| compound | symmetry | system | method | remark | result | lab value |
|---|---|---|---|---|---|---|
| β-BaCu4S3 | - | - | r²SCAN | - | atomic volume 17.9 Å³/atom | volume 18.24 Å³/atom (diffraction) |
| ZrO2: monoclinic ZrO2 with 1 H added, in charge state +1, structure 49d27b | - | - | PBEsol | - | E − E_start -0.46 eV | - |
| Ge1 Mg1 Pr1 | P4/nmm | - | r²SCAN | 4f moments left out | maximum atomic magnetic moment μ_max 0.30 μ_B; magnetization 0.13 T; absolute value of the spin polarization at E_F 15 %; magnetic energy difference ΔE = E_other − E_FM (lowest-energy other order) 21.4 meV per magnetic atom | - |
| Rh deposited on Rh(100) at 530 K at a rate of 0.02 ML/s | - | - | PBE barriers and bonds in kinetic Monte Carlo | - | log₁₀ of the island number density in cm⁻² 12.56; exposed seed fraction at a nominal coverage of 1 ML 12.2 % | - |
| Pt3Si | C2/m | - | r²SCAN | - | formation energy from the elements -0.53 eV per atom | Pt3Si (phase not stated): formation enthalpy -210.9 kJ/mol |
| Br1 Lu1 S1 | Pmmn | (001) slab | r2SCAN+D4 | - | surface energy γ 0.08 J/m2 | - |
| Chevrel-phase SnMo6S8 | - | (11-20) slab | r²SCAN | - | surface energy γ 0.49 J/m2 | - |
| Rh1 Sb1 Y1 | F-43m | - | r²SCAN | - | magnetic moment per atom 0.00 μB per atom | - |
| Cs1 Lu1 Te2 | P-3m1 | - | r2SCAN+rVV10 | - | atomic volume 37.7 Å³/atom | - |
| Cu1 H5 Na2 Sr1 | I4/mcm | - | r²SCAN | - | atomic volume 12.2 Å³/atom | - |
| Ac1 Bi1 Pd1 Sb1 | P4/nmm | - | r²SCAN | - | formation energy from the elements -0.92 eV per atom | - |
| Ag1 Br4 Cu1 Zn1 | Pc | - | PBEsol | - | magnetic moment per atom 0.00 μB per atom | - |